{"compound": "MgNbRu2", "space_group": "No. 225", "method": "r2SCAN", "volume [Å³/atom]": 15}
{"compound": "cubic Al3Ti", "system": "(001)-plane biaxial strain: -0.75%", "method": "WC", "volume [Å³/atom]": 15}
{"compound": "CoFe3Ni2Pt2", "space_group": "No. 47", "system": "ε_[100] = -1.5%, uniaxial", "method": "EAM (force field)", "volume [Å³/atom]": 12}
{"compound": "Li2SiSrTe4", "space_group": "No. 23", "method": "PET-MAD-S 1.6 (machine-learned potential)", "volume [Å³/atom]": 30}
{"compound": "MoNb5", "space_group": "No. 65", "method": "optB88-vdW", "volume [Å³/atom]": 18}
{"compound": "AgNb6Pd3", "space_group": "No. 38", "method": "PET-OMat-S (machine-learned potential)", "volume [Å³/atom]": 17}
{"compound": "BaCa3O4", "space_group": "Cmmm", "system": "at 3 GPa", "method": "r²SCAN-L", "volume [Å³/atom]": 15}
{"compound": "FeNi4Zn3", "space_group": "P4/mmm", "system": "-1% biaxial strain in the (001) plane", "method": "BEEF-vdW", "volume [Å³/atom]": 12}
{"compound": "HfPt2Al", "space_group": "Fm-3m", "method": "PBEsol", "volume [Å³/atom]": 16}
{"compound": "Ni5In2", "space_group": "Cccm", "method": "PBEsol", "volume [Å³/atom]": 13}
{"compound": "Nb8Re", "space_group": "No. 139", "system": "external pressure of 8 GPa", "method": "r2SCAN", "volume [Å³/atom]": 17}
{"compound": "TiMoCN", "space_group": "R3m", "method": "r2SCAN", "volume [Å³/atom]": 10}
{"compound": "Al5As5B2P2", "space_group": "No. 160", "system": "(0001)-plane biaxial strain: +3%", "method": "MACE-MPA-0 (machine-learned potential)", "volume [Å³/atom]": 21}
{"compound": "CH8N4O4Te", "space_group": "No. 2", "method": "r²SCAN+rVV10", "volume [Å³/atom]": 9}
{"compound": "Cu2Pd3W", "space_group": "No. 123", "system": "(001)-plane biaxial strain: +2%", "method": "PET-OMAD-S (machine-learned potential)", "volume [Å³/atom]": 14}
{"compound": "C8H6I4", "space_group": "No. 2", "system": "external pressure of 6 GPa", "method": "LDA", "volume [Å³/atom]": 13}
{"compound": "C10H7P3", "space_group": "No. 2", "method": "HSE06+D3", "volume [Å³/atom]": 13}
{"compound": "CoFePt4", "space_group": "No. 11", "method": "PBEsol", "volume [Å³/atom]": 14}
{"compound": "AlGa4InN6", "space_group": "No. 146", "system": "(11-20)-plane biaxial strain: +2%", "method": "r2SCAN", "volume [Å³/atom]": 12}
{"compound": "CoAg2Al2", "space_group": "R3m", "system": "spins ferromagnetic", "method": "PBEsol", "volume [Å³/atom]": 15}
{"compound": "CdNaSi", "space_group": "No. 129", "method": "MACE-MPA-0 (machine-learned potential)", "volume [Å³/atom]": 24}
{"compound": "ordered Ga0.75Al0.25N", "space_group": "No. 156", "system": "ε_[0001] = -0.8%, uniaxial", "method": "GFN1-xTB (tight binding)", "volume [Å³/atom]": 13}
{"compound": "SrRhIrGe2", "space_group": "I-4m2", "system": "+0.5% biaxial strain in the (110) plane", "method": "PBEsol", "volume [Å³/atom]": 19}
{"compound": "NbAs", "space_group": "I41md", "observed": "volume = 17.39 Å³/atom (diffraction)", "method": "HSEsol", "volume [Å³/atom]": 17}